Simulation summary

triclinic C7H3ClN2O2 (P-1, triclinic); rVV10; volume 12.1 Å³/atom; vs experiment: volume = 12.91 Å³/atom (294 K, diffraction)
tetragonal Ti7Bi (I4/mmm, tetragonal), biaxial ε∥ = -1.5%, (110) plane; PBEsol; volume 17.2 Å³/atom
monoclinic RbTlCu4Cl4I2 (Pm, monoclinic); SG4; volume 25.7 Å³/atom
monoclinic Ca2LaAuTe4 (P2/m, monoclinic); PBEsol; volume 30.8 Å³/atom
tetragonal SnCl2F (I4/mmm, tetragonal); AM05; volume 30.3 Å³/atom
triclinic AgAu5Sn4Sb4 (P-1, triclinic), pressurized to 1 GPa; r2SCAN; volume 24.2 Å³/atom
hexagonal close-packed ruthenium, uniaxially strained by -1.5% along [11-20]; r2SCAN; volume 13.4 Å³/atom; vs experiment: unstrained Ru (P63/mmc): volume = 13.55 Å³/atom (diffraction)
monoclinic In2AlP3 (C2/m, monoclinic); PET-OMAD-S (machine-learned potential); volume 19.2 Å³/atom